DFT results

* YSc$_{2}$InN$_{4}$ (space group No. 139), +6.75% shear deformation between [110] and [001]: r2SCAN+rVV10 effective mass of electrons 0.35 m_e
* KBe$_{2}$BO$_{3}$F$_{2}$ (space group No. 155), pressure: 5 GPa: DFT-PBEsol effective mass of electrons 0.57 m_e
* ordered AlP$_{0.6}$As$_{0.4}$ (space group No. 119): mBJ (remark: doubtful) effective mass of electrons 0.43 m_e
* InNbC2 (space group P63mc), -1.5% biaxial strain in the (0001) plane: GLLB-SC effective mass of electrons 0.44 m_e
* YSc$_{2}$In$_{2}$N$_{5}$ (space group No. 44), (001) plane strained biaxially by -1%: DFT (LDA) effective mass of electrons 0.26 m_e
* CsAuBr2Cl (space group Cm): DFT-PBEsol effective mass of electrons 0.11 m_e
* defect chalcopyrite CdGa$_{2}$Se$_{4}$ (space group No. 82), (110) plane strained biaxially by +0.75%: DFT-r2SCAN effective mass of electrons 0.17 m_e; vs experimental value: unstrained CdGa2Se4 (I-4): electron mass = 0.14 m_e (single crystal, 13 K, analysis of measured exciton spectra)
* Mg$_{2}$CdZnSe$_{4}$ (space group No. 8): DFT-PBE effective mass of electrons 0.14 m_e
* Na$_{2}$GeO$_{3}$ (space group No. 36): DFT-PBE effective mass of electrons 0.43 m_e
* Ca$_{2}$PbHfO$_{6}$ (space group No. 87): WC effective mass of electrons 0.42 m_e
* ordered In$_{0.75}$Ga$_{0.25}$P (space group No. 25), under biaxial strain of +3% in the (001) plane, other dimensions fixed: PBE+D3(BJ) effective mass of electrons 0.04 m_e
* HfGeSi$_{2}$O$_{8}$ (space group No. 156): DFT-PBE effective mass of electrons 0.64 m_e
* GeSi7 (space group Amm2), -1% biaxial strain in the (100) plane: rSCAN effective mass of electrons 0.27 m_e
* Al2FeBiO6 (space group No. 146): DFT-PBEsol (remark: not the ground state; doubtful) effective mass of electrons 3.85 m_e
* InGaSSe (space group No. 8): r2SCAN+D3(BJ) effective mass of electrons 0.24 m_e
* TeCl$_{2}$ (space group No. 136): rev-vdW-DF2 effective mass of electrons 0.56 m_e